crystal  symmetry  system  functional  remark  result  lab value
CuAlI4  -  sheet, +1% biaxial strain in its plane  MACE-MPA-0 (machine-learned potential)  -  lowest optical phonon at the zone centre (negative if imaginary) -31.97 cm⁻¹  -
CaMnZnF6  P-31c  -  r²SCAN  -  largest spin moment on one atom 4.620 μB  -
tetragonal La2CoIn8  P4/mmm, tetragonal  -  r²SCAN  -  density of states within about 0.4 eV of the Fermi level 0.449 states/eV per atom  -
trigonal HfTiVN3  P3m1, trigonal  -  RPBE  -  volume 10 Å³ per atom  -
rhombohedral Ga5P3As2  R3m, rhombohedral  -  GGA-PBEsol  -  mean electron effective mass 0.12 electron masses  -
orthorhombic FeCoNi  Imm2, orthorhombic  +1% uniaxial strain along [100]  GGA-PBEsol  -  lattice constant a 2.466 Å; lattice constant b 3.490 Å; lattice constant c 7.456 Å; density 8.977 g/cm³; mean distance to the nearest neighbour 2.466 Å; shortest distance from Co to its first shell of neighbours 2.466 Å  -
B1 LiCl  -  +3% biaxial strain in the (111) plane  GGA-PBEsol  without LO-TO splitting  highest zone-center phonon frequency 180 cm⁻¹  LiCl (Fm-3m): highest zone-centre phonon 201 cm⁻¹ (film, far-infrared transmission)
KFeZr2O6  Amm2  -  PET-OMat-S (machine-learned potential)  not the ground state  volume 14 Å³ per atom  -
orthorhombic WMoO6  Cmcm, orthorhombic  -1.5% biaxial strain in the (001) plane  SevenNet-l3i5 (machine-learned potential)  -  volume 14 Å³ per atom  -
Ti7NbC4  R3m  -  SevenNet-l3i5 (machine-learned potential)  -  volume 13 Å³ per atom  -
trigonal MgCd3Zn2Te6  P3m1, trigonal  -1% biaxial strain in the (0001) plane  GGA-PBEsol  -  volume 32 Å³ per atom  -
orthorhombic Sn2AsF  Pmn21, orthorhombic  -  rev-vdW-DF2  -  formation energy -0.8 eV per atom  -
SnSi3C2Ge2  Cm  -0.5% biaxial strain in the (001) plane  GFN1-xTB (tight binding)  -  volume 17 Å³ per atom  -
hexagonal InB5N6  P-62m, hexagonal  -  PET-OMAD-S+D3(BJ) (machine-learned potential)  -  formation energy -0.8 eV per atom  -
monoclinic Ni3GeO4  Cm, monoclinic  +1% uniaxial strain along [001]  rev-vdW-DF2  -  lattice constant a 4.220 Å; lattice constant b 4.152 Å; lattice constant c 9.255 Å; density 6.578 g/cm³; mean distance to the nearest neighbour 1.997 Å; shortest distance from O to its first shell of neighbours 1.967 Å  -
tetragonal Cs2CuBiI6  P4/mmm, tetragonal  -  PET-MAD-S 1.6 (machine-learned potential)  without LO-TO splitting  highest zone-center phonon frequency 118 cm⁻¹  -
CrCuSeTe  P3m1  -1.6% uniaxial strain along [0001]  GGA-PBEsol  -  net magnetic moment 0.8 μB per atom  -
L12 Pt3Ag  Pm-3m  +1.5% biaxial strain in the (110) plane  WC  doubtful  mean Fermi velocity 3.952 10⁵ m/s  -
CuGaBr4  -  nanosheet, +1% biaxial strain in its plane  HSE  -  ionization potential 6.2 eV  -
tetragonal SnCd2Se3  I4/mmm, tetragonal  -  PET-OMAD-S (machine-learned potential)  -  lowest optical phonon at the zone centre (negative if imaginary) 30.48 cm⁻¹  -
CrSBr  -  nanosheet  HSE  -  ionization potential 6.9 eV  -
orthorhombic InGaPSb  Pmm2, orthorhombic  -  DFT-LDA  -  volume 26 Å³ per atom  -
Al8P7As  Pmm2  -1% uniaxial strain along [010]  PBE0@PBE  -  theoretical band gap 2.8 eV  -
monoclinic ZnGeO2  C2/m, monoclinic  -  rev-vdW-DF2  -  mean distance from the Zn site to its 4 nearest neighbours 2.139 Å  -